{"formula": "PtIr2TeSe5", "sg": "Pnma", "xc": "HSE", "calculated E_g^dir [eV]": 1.05}
{"formula": "Mo1 Nb1 O4", "sg": "P-421m", "xc": "HSE", "calculated E_g^dir [eV]": 1.63, "crystallographic density D_x [g/cm^3]": 5.97, "formation energy ΔE_cp relative to the most competing phases [meV/atom]": 11}
{"formula": "Sr3Fe2TeO9", "sg": "P-3m1", "xc": "r2SCAN+U", "calculated E_g^dir [eV]": 3.04}
{"formula": "O6 Sb2 W1", "sg": "Pc", "xc": "HSE", "calculated E_g^dir [eV]": 3.05, "calculated band gap with SOC [eV]": 2.93, "crystallographic density D_x [g/cm^3]": 6.67, "formation energy ΔE_cp relative to the most competing phases [meV/atom]": -4, "experiment": "O6 Sb2 W1 (tungstibite, P21212): density 6.9 g/cm³ (single crystal); O6 Sb2 W1 (P-1): band gap 2.38 eV (nanostructure, UV-vis absorption edge of a suspension)"}